Ga4GeSb2Se (I-42m) by r2SCAN+rVV10 → compression modulus 58 GPa
defect chalcopyrite Ga2ZnSe4 (I-4) by r2SCAN+rVV10 → compression modulus 47 GPa; vs expt.: Ga2ZnSe4 (defect stannite, I-42m): bulk modulus = 47 GPa (powder, 300 K, high-pressure X-ray diffraction)